Computed values

- B₂S₃ in No. 8: r²SCAN volume 25.6 Å³/atom; vs lab value: B2S3 (P21/c): volume = 20.04 Å³/atom (diffraction)
- Ta₂O₃(C₂O₄)₂ in No. 12: r2SCAN+rVV10 (remark: without LO-TO splitting) ω_max(Γ) 1737 cm^-1
- LaAlSiH in No. 156: PBEsol smallest principal value of the phonon-limited resistivity tensor at 300 K 24.51 μΩ-cm, maximum-to-minimum directional resistivity ratio 1.12, resistivity due to phonon scattering at 77 K, calculated with Ziman's formula 4.04 μΩ-cm, phonon-limited temperature coefficient of resistivity α (300 K) 0.388 % per K, electron momentum relaxation time at 300 K (Drude model) 8.3 fs, Drude plasma frequency ω_p from PBEsol 4.72 eV
- TiCu₂ in No. 63: r²SCAN calculated density 7.38 g/cc, ΔE vs. competing phases -9 meV atom⁻¹, atomization energy per atom 4.29 eV/atom, electronic density of states at the Fermi level N(E_F) 0.30 per eV per atom